Simulation summary

At the DFT (PBEsol) level, YRh2PtB in P4/mmm shows a volume of 14.6 A^3/atom.
According to SOGGA, MoN (molybdenum mononitride) in P-62m has a volume of 10.5 A^3/atom. In the lab, MoN (P63mc) shows a volume of 10.01 Å³/atom (diffraction).
At the hybrid DFT (HSE06) level, CaCO3 (calcium carbonate) in R32 shows a volume of 12.6 A^3/atom. Measurements on CaCO3 (R-3c) find a volume of 12.27 Å³/atom (diffraction).
At the vdW-DF-C09 level, LiAg2AlF6 in Fm-3m shows a volume of 11.1 A^3/atom.
According to SCAN, VRh3 in Pm-3m (-2.4% uniaxial strain along [001]) has a volume of 13.1 A^3/atom. In the lab, unstrained VRh3 (Pm-3m) shows a volume of 13.66 Å³/atom (diffraction).
At the PET-OMat-S (machine-learned potential) level, ScAgCr2O8 in I-4m2 shows a volume of 12.8 A^3/atom.
According to HSEsol, TiFeO3 in Amm2 has a volume of 11.5 A^3/atom. In experiments on TiFeO3 (R-3), the volume is 10.53 Å³/atom (diffraction).
At the DFT (PBEsol) level, stannite Cu2CdSiTe4 shows a volume of 27.3 A^3/atom.
At the PET-OMAD-S (machine-learned potential) level, Rb2LiIrI6 in P-3m1 (at 4 GPa) shows a volume of 30.2 A^3/atom.
According to r2SCAN+D3(BJ), Li2PtO3 in C2/m (at 15 GPa) has a volume of 8.2 A^3/atom.
At the DFT (PBEsol) level, TiZnIn2 in P4/mmm shows a volume of 18.1 A^3/atom.
According to MS1, ZrVSn in I4/mmm has a volume of 19.4 A^3/atom.
According to PET-MAD-S 1.6+D3(BJ) (machine-learned potential), Cs2SN2 in R-3m has a volume of 29.2 A^3/atom.
At the DFT (r2SCAN) level, NaLi2V3O6 in Cm shows a volume of 8.6 A^3/atom.
According to r2SCAN+SOC, MgZr2Al in I4/mmm has a volume of 20.5 A^3/atom.
According to TPSS, TiRh in Cmmm has a volume of 14.7 A^3/atom. As measured, TiRh (P4/mmm) has a volume of 14.60 Å³/atom (diffraction).
At the DFT (PBEsol) level, Ca2CuO3 in Immm (+1.5% uniaxial strain along [001]) shows a volume of 12.3 A^3/atom. Measurements on unstrained Ca2CuO3 (Immm) find a volume of 12.56 Å³/atom (diffraction).
According to AM05, Li2TaNbO6 in Amm2 (+0.5% biaxial strain in the (001) plane) has a volume of 14.3 A^3/atom.
At the DFT (PBEsol) level, Mg2Zn2SSe3 in P3m1 (uniaxially strained by -2% along [11-20]) shows a volume of 23.2 A^3/atom.
According to r2SCAN+D3(BJ), GaVO4 (gallium orthovanadate) in Cmcm has a volume of 11.3 A^3/atom.
At the SOGGA11 level, CaRuSi2 in P4/mmm shows a volume of 17.2 A^3/atom.
At the MACE-MPA-0 (machine-learned potential) level, CaMgSn2O6 in R3 shows a volume of 12.7 A^3/atom.
According to HSE03, YRh in P63/mmc has a volume of 22.0 A^3/atom. Measurements on YRh (Pm-3m) find a volume of 19.77 Å³/atom (diffraction).
At the PET-OMAD-S (machine-learned potential) level, TiNbPd4 in Pmmm shows a volume of 15.0 A^3/atom.
According to PET-OMat-S (machine-learned potential), BeOsPb in I4mm has a volume of 16.3 A^3/atom.
At the r2SCAN+D3(BJ) level, Zr4S2Te5Se in P1 shows a volume of 28.7 A^3/atom.
According to SCAN, TiN (titanium(III) nitride) in P63/mmc (relaxed from the NiAs structure type) has a volume of 9.8 A^3/atom. As measured, TiN (Fm-3m) has a volume of 9.49 Å³/atom (diffraction).
According to DFT (PBEsol), V4GaSiC2 in P-6m2 has a volume of 11.3 A^3/atom.
At the r2SCAN+rVV10 level, V5Ni in P2/m (+0.5% biaxial strain parallel to (001)) shows a volume of 12.7 A^3/atom.
At the EAM (force field) level, Pt2PdAu3 in P-3m1 shows a volume of 15.9 A^3/atom.
According to PET-OMAD-S (machine-learned potential), Mg4AsPN6 in Cm has a volume of 11.5 A^3/atom.
At the SOGGA level, TiSnTe4 in P2221 shows a volume of 28.8 A^3/atom.